Crystal  Symmetry  Case  Method  Remark  Theoretical band gap [eV]  expt.
Ag3BrI2  Imm2  -  DFT (LDA)  -  0.91  -
AgPtCuAl<sub>5</sub>  P4mm  +0.75% uniaxial strain along [001]  DFT-PBEsol  -  0.00  -
Ga5P3As2  C2  -2% biaxial strain in the (010) plane  DFT-PBEsol  -  1.14  unstrained GaAs0.4P0.6 (alloy, F-43m): band gap 2.1 eV (300 K)
InGa<sub>4</sub>P<sub>3</sub>Sb<sub>2</sub>  Imm2  -  DFT-HSE06  -  0.76  -
Cu<sub>2</sub>CoAl<sub>4</sub>  P4/mmm  -  DFT-HSE06  -  0.00  -
Cd<sub>4</sub>SnSe<sub>5</sub>  I4/mmm  -  DFT-HSE06  -  0.00  -
AgCd<sub>2</sub>GaSe<sub>4</sub>  Cm  -1% biaxial strain in the (010) plane  DFT-HSE06  -  0.70  unstrained AgCd2GaSe4 (phase not stated): band gap 1.74 eV (77 K, approximate value)
Ge<sub>2</sub>Si<sub>7</sub>C  Imm2  +1.5% shear strain between [010] and [100]  vdW-DF2  doubtful: the gap is so narrow that the bands may be crossed or inverted  0.05  -
ordered NaBr<sub>0.5</sub>I<sub>0.5</sub>  R-3m  -  DFT-PBEsol  -  3.24  -
Fe<sub>2</sub>Mg<sub>2</sub>OTe<sub>3</sub>  P-4m2  spins parallel  DFT-HSE06  -  0.00  -
Ti<sub>4</sub>ZnSiC<sub>2</sub>  P-6m2  -  HISS  -  0.00  -
Pb<sub>3</sub>SnS<sub>2</sub>Se<sub>2</sub>  Pmm2  +1% uniaxial strain along [100]  HSEsol  -  0.31  -
NiPtO<sub>4</sub>  P-3m1  -3% uniaxial strain along [0001]  SCAN0  -  2.16  -
Li<sub>2</sub>MnBr<sub>5</sub>  Cm  -  DFT-PBEsol  -  0.72  -
Y<sub>2</sub>Pt<sub>4</sub>In<sub>3</sub>  P-3m1  -  DFT-HSE06  -  0.00  -
Ba<sub>2</sub>La<sub>2</sub>O<sub>5</sub>  P2<sub>1</sub>/c  -  PBEsol0  -  5.94  -
CsInBiH  P3m1  +1% biaxial strain in the (0001) plane  sX-LDA  doubtful: the gap is so narrow that the bands may be crossed or inverted  0.08  -
CBr2O4  Pna21  -  DFT-HSE06  -  3.46  -
Mn<sub>5</sub>Fe  Cm  +1.6% biaxial strain in the (100) plane  DFT-HSE06  -  0.00  -
4Hb-TaS<sub>2</sub>  -  -3% uniaxial strain along [1-100]  r2SCAN+D3(BJ)  -  0.00  -
V<sub>4</sub>Pd  Fmmm  -  DFT-HSE06  -  0.00  -
BaOsGeO<sub>6</sub>  P312  -  evGW@r2SCAN  doubtful  1.62  -
LaAuO<sub>3</sub>  Ama2  on the lattice of LaCuO3  DFT-HSE06  -  3.67  -
In<sub>6</sub>N<sub>4</sub>PAs  P3m1  +1% biaxial strain in the (0001) plane  DFT-HSE06  -  0.00  -
Sc<sub>2</sub>Nb<sub>2</sub>Fe<sub>2</sub>SiGe<sub>3</sub>  Cm  +1.5% biaxial strain in the (100) plane  PBEsol+SOC  -  0.00  -
Mg<sub>2</sub>In<sub>3</sub>MnS<sub>8</sub>  R-3m  -  DFT-r2SCAN  -  0.00  -
ZnSbAs  P3m1  -1.5% biaxial strain in the (0001) plane  DFT-HSE06  -  0.00  -
Fe<sub>3</sub>In  P6<sub>3</sub>/mmc  spins up-up-down  rMS-RPBEl  -  0.00  -
CdI2-type HfS<sub>2</sub>  -  -2% uniaxial strain along [0001]  HSE12  -  2.15  unstrained HfS2 (1T layered, P-3m1): band gap 2.0 eV
AuCd<sub>2</sub>SnBi  P3m1  -  SCAN+rVV10  -  0.00  -
NbAg<sub>5</sub>Zn<sub>4</sub>  P4/mmm  -  HSEsol  -  0.00  -
CdPb<sub>4</sub>Te<sub>2</sub>Se<sub>3</sub>  Cm  -  DFT-HSE06  -  1.10  -